Calculated properties

Ca2Ag2BiSb [Pmc21, no. 26] / GGA-PBEsol / atomic volume 24.8 Å^3/atom
Hg2Al3GaSe4 [Cm] / GGA-PBEsol (remark: doubtful) / atomic volume 26.6 Å^3/atom
ordered AlSb0.5P0.5 [P-4m2, no. 115] / r²SCAN / atomic volume 24.7 Å^3/atom
rhombohedral potassium niobate [R3m, no. 160] / r²SCAN / atomic volume 13.0 Å^3/atom; vs measured: KNbO3 (P4mm): volume = 12.98 Å³/atom (diffraction)
Mo6CoRh [Pm-3] / SevenNet-0 (machine-learned potential) / atomic volume 15.2 Å^3/atom
BaGaAl [P-6m2, no. 187] / GGA-PBEsol / atomic volume 28.8 Å^3/atom
inverse Heusler Fe2CoSi [F-43m, no. 216] / GGA-PBEsol / atomic volume 10.6 Å^3/atom
ordered Zn0.5Mg0.25Cd0.25S0.75Se0.25 [Pm, no. 6] / r²SCAN / atomic volume 22.4 Å^3/atom
Mn5FeCo4 [P4/mmm] / GGA-PBEsol / atomic volume 11.0 Å^3/atom
Al2SiSe [I-42d, no. 122] / r2SCAN-L / atomic volume 23.2 Å^3/atom
Fe3CoN4 [P-43m] / GGA-PBEsol / atomic volume 9.1 Å^3/atom
ordered FrNa0.75Li0.25Te [I-42m, no. 121] / PET-MAD-S 1.6 (machine-learned potential) / atomic volume 40.3 Å^3/atom
Hf7NbIn4 [Cm, no. 8] / MACE-MPA-0 (machine-learned potential) / atomic volume 21.5 Å^3/atom
Fe5NiIr5Ga [P1, no. 1] / PET-OMat-S (machine-learned potential) (remark: not the ground state) / atomic volume 12.5 Å^3/atom
BaIrO5 [P-1, no. 2] / r²SCAN / atomic volume 13.8 Å^3/atom
brookite TiO2 [Pbca] / MACE-MPA-0 (machine-learned potential) / atomic volume 11.1 Å^3/atom; vs measured: volume = 10.72 Å³/atom (diffraction)